DFT results

Hf3Co2Pt2Si5 (Pmm2) by OFR2 => electronic DOS in a window of about ±0.4 eV centered on the Fermi energy 0.480 states/eV per atom
monoclinic ordered In0.5Ga0.5Al2NAs2 (C2/m, #12) by PET-OMat-S (machine-learned potential) => enthalpy of formation -0.15 eV atom⁻¹
monoclinic CH3F (P21/c, #14), P = 2 GPa by DD-RSH-CAM (remark: doubtful: the cells may differ in a second way, such as a distortion that only some of them made, so their differences needn't come from the stated change) => calculated minimum direct band gap 13.06 eV
monoclinic LiFeI4 (lithium iron iodide) (P2/m, #10) by rev-vdW-DF2 => volume 30.8 Å^3/atom
tetragonal Sr2Co3Sb4 (strontium cobalt antimonide) (P-4m2, #115) by DFT-r2SCAN (remark: doubtful) => magnetization M 0.32 Bohr magnetons per atom
InGaAl3P5 (R3m), +3.6% biaxial strain in the (0001) plane, other dimensions held by DFT (LDA) => average electron effective mass 0.12 m_0
triclinic H7N3O2Si2 (P-1, #2) by rVV10 (remark: doubtful) => harmonic average of the effective mass of holes over crystal directions 7.465 m_0
orthorhombic ClScSe (Pmmn, #59), constrained to the ScSCl lattice by r2SCAN+D3(BJ) => Voigt–Reuss–Hill shear modulus 25.57 GPa, VRH Young's modulus 65.41 GPa, ν_VRH 0.279
In2SnF4 (I4/mmm) by DFT-HSE06 => calculated band gap Eg 1.43 eV
VSn2S6 (R-3) by r2SCAN+D3(BJ) => electronic DOS in a window of about ±0.2 eV centered on the Fermi energy 0.361 states/eV per atom
monoclinic ordered Hf2.5Ti0.5CN2 (C2/m, #12) by DFT-PBEsol => electronic DOS in a window of about ±0.4 eV centered on the Fermi energy 0.277 states/eV per atom
tetragonal Dy2Pd3ZnSi4 (dysprosium palladium zinc silicide) (P-4m2, #115) by MACE-MPA-0 (machine-learned potential) => c44 54.70 GPa, ν_VRH 0.349, longitudinal wave speed cL in a polycrystal 4.744 km/s, polycrystalline transverse sound velocity 2.283 km/s, elastic Debye temperature θD 295.3 K
monoclinic NbCl4 (niobium tetrachloride) (C2/m, #12) by PBEsol+DMFT => largest long-lived d-shell local moment in the paramagnetic state 0.054 Bohr magnetons, highest instantaneous on-site magnetic moment of the d electrons 1.519 Bohr magnetons
trigonal LuScGa2O6 (lutetium scandium gallium oxide) (P-3, #147) by mBEEF => average electron effective mass 0.41 m_0
rhombohedral La4Zn2Al intermetallic (R-3m, #166) by DFT-PBEsol => bulk modulus B0 42 GPa
Si4CSn3 (Pmm2), +2% biaxial strain in the (001) plane by AM05 => electronic DOS in a window of about ±0.2 eV centered on the Fermi energy 0.163 states/eV per atom
tetragonal ordered Ta0.1Nb0.9 (P4/mmm, #123), (001) biaxial strain, ε = +1% by DFT-PBEsol (remark: doubtful: the k-mesh, or the interpolation on it, may be too coarse) => electronic DOS in a window of about ±0.2 eV centered on the Fermi energy 1.561 states/eV per atom
tetragonal WCuNi6 intermetallic (P4/mmm, #123) by DFT-PBEsol (remark: without LO-TO splitting) => highest Γ-point phonon frequency 283 1/cm
monoclinic ordered Hf0.5Ti0.5ZrO (Pm, #6), Pm-ordered, unlike-pair fraction 62% by DFT (LDA) => electronic DOS in a window of about ±0.4 eV centered on the Fermi energy 0.401 states/eV per atom
silicon-III by DFT-HSE06 => volume 18.1 Å^3/atom [measured: volume 18.26 Å³/atom (diffraction)]
orthorhombic Zr3Al4 intermetallic (Immm, #71) by SOGGA11 => enthalpy of formation -0.49 eV atom⁻¹
BaNiPb3 (I4mm), on the lattice of BaPdPb3 by DFT-HSE06 => calculated band gap Eg 0.00 eV
Pd6SiSb (P4/mmm) by DFT-r2SCAN => volume 15.3 Å^3/atom
cubic CaFe7O12 (calcium iron oxide) (Im-3, #204) by optPBE-vdW (remark: not the ground state) => volume 9.4 Å^3/atom